Simulation summary

Q: What does r2SCAN give for PdTeSe (space group P3m1)?
A: The density of states N(E) averaged over approximately EF ± 0.4 eV is 0.384 states/eV per atom.

Task: estimate the LDA result for the (001) surface of C49 ZrSi2 (3.7 Å thick layer) (remark: doubtful: it includes the strain energy of another functional's geometry).
Answer: surface formation energy 1.84 J/m^2

Q: What does PET-OMat-S (machine-learned potential) give for MoTi (space group #65)?
A: The ΔHf is -0.08 eV per atom.

Task: estimate the r2SCAN result for the (100) surface of ordered GaAs0.4Sb0.6 (space group #44) (4.2 Å thick layer).
Answer: ionization energy 5.21 eV

Task: estimate the PBE result for SnGeSi2O8 (space group Cmm2).
Answer: theoretical max. energy gap near EF 2.419 eV and theoretical HOMO-LUMO gap 2.419 eV

Task: estimate the revTPSS result for the (10-10) surface of w-BN (4.4 Å thick layer).
Answer: E_vac − E_CBM 0.99 eV
When BN (cubic, F-43m) is measured, the electron affinity is -0.3 eV.

Q: What does rev-vdW-DF2 give for CuAu-I-type GaSb0.5As0.5?
A: The formation energy referenced to the F-43m phases of GaSb and GaAs is 29.86 meV atom⁻¹.

Q: What does PBE give for the (100) surface of monoclinic Ga2O3 (17.9 Å thick layer)?
A: The ionization energy is 7.02 eV.

Task: estimate the PBEsol result for the (110) surface of Hf3CN2 (space group #139) (11.4 Å thick layer).
Answer: workfunction 2.69 eV

Q: What does PBEsol give for the (100) surface of SnRh2Ir (space group #139) (7.9 Å thick layer)?
A: The surface formation energy is 1.99 J/m^2.

Task: estimate the PBE result for the point defect V_Ga× (site 4 of 4) in AlGa4InN6 (space group #156) (pure-element reservoirs, 36-atom supercell) (remark: doubtful: it includes the strain energy of another functional's geometry).
Answer: defect formation enthalpy ΔHf 7.44 eV

Q: What does PBE give for the (010) surface of MoP2 (space group #36) (5.6 Å thick layer)?
A: The workfunction is 5.02 eV.

Q: What does PBEsol give for NiRbCl3 (space group #194) (remark: not the ground state)?
A: The V/N is 23.8 Å³/atom.
In the lab, it shows a volume of 24.74 Å³/atom (diffraction).

Task: estimate the PBE result for wurtzite SnC.
Answer: unit-cell parameter a 3.585 angstrom and c-axis length 5.869 angstrom

Q: What does PET-OMat-S (machine-learned potential) give for the point defect H_i× in GaB2As3 (space group #156) (pure-element reservoirs, 24-atom supercell)?
A: The defect formation enthalpy ΔHf is 1.27 eV.

Q: What does PBE+D3 give for the point defect V_Si× (site 4 of 7) in ordered Sn0.125Si0.875C (space group #6) (32-atom host supercell) (remark: doubtful: the moment doesn't fit the electron count, so bands are partly filled on this k-mesh)?
A: The net magnetic moment of the simulation cell (spin only) is 0.992 Bohr magnetons and the maximum local spin moment is 0.728 Bohr magnetons.

Q: What does PBEsol give for Pb2ZrTiO6 (space group Fm-3m)?
A: The ΔHf is -2.47 eV per atom.

Task: estimate the PBEsol result for the (111) surface of antifluorite Li2Te (3.7 Å thick layer).
Answer: average nearest-neighbor distance 2.737 angstrom, film thickness t from the outermost nuclear positions 1.502 angstrom and shortest nearest-neighbor distance 2.737 angstrom

Task: estimate the PBE result for Hf4SiGe3O16 (space group #215).
Answer: formation energy referenced to the F-43m phases of HfSiO4 and HfGeO4 1.567 meV atom⁻¹

Q: What does r2SCAN give for the (10-10) surface of AlGa5N6 (space group #157) (9.6 Å thick layer)?
A: The theoretical Eg^dir is 2.384 eV.

Task: estimate the r2SCAN result for the point defect N_C in MoTaC2 (space group #187) (1-in-24 replacement).
Answer: density of states N(E) averaged over approximately EF ± 0.4 eV 0.457 states/eV per atom

Task: estimate the LDA result for CsPbBrCl2 (space group P4/mmm).
Answer: ΔHf -1.59 eV per atom

Q: What does r²SCAN+SOC give for the (100) surface of TlCu2Se2 (space group #139) (7.6 Å thick layer) (remark: doubtful: it includes the strain energy of another functional's geometry)?
A: The surface formation energy is 0.40 J/m^2.

Task: estimate the PET-MAD-S 1.6 (machine-learned potential) result for Mo2C (space group #60).
Answer: V/N 12.4 Å³/atom

Task: estimate the LDA result for the point defect Te_Ag× in AgKTe (space group #129) (24-atom host supercell) (remark: doubtful).
Answer: net magnetic moment of the simulation cell (spin only) 0.091 Bohr magnetons and maximum local spin moment 0.028 Bohr magnetons

Q: What does PBEsol give for the (010) surface of ZnBaF4 (space group #36) (21.8 Å thick layer)?
A: The theoretical electronic band gap is 4.63 eV.

Q: What does PBE give for the (11-20) surface of ordered Sc0.75Al0.25N (space group #166) (7.8 Å thick layer)?
A: The ionization energy is 3.33 eV.

Q: What does PET-OMat-S (machine-learned potential) give for PtCo6Mn (space group #123)?
A: The K0 is 78 GPa.

Task: estimate the LDA result for MoWSe3Te (space group #156).
Answer: theoretical max. energy gap near EF 0.603 eV and theoretical HOMO-LUMO gap 0.603 eV

Task: estimate the LDA result for the (001) surface of CoRu3 (space group #12) (13.7 Å thick layer).
Answer: theoretical electronic band gap 0.00 eV

Task: estimate the PBEsol result for a (110) film of CoFe (about 10 Å thick, with Hf for the outermost Fe).
Answer: workfunction 3.73 eV

Q: What does PBE give for the (010) surface of MnNbB2 (space group #38) (6.4 Å thick layer)?
A: The net spin moment is 0.38 μB per atom.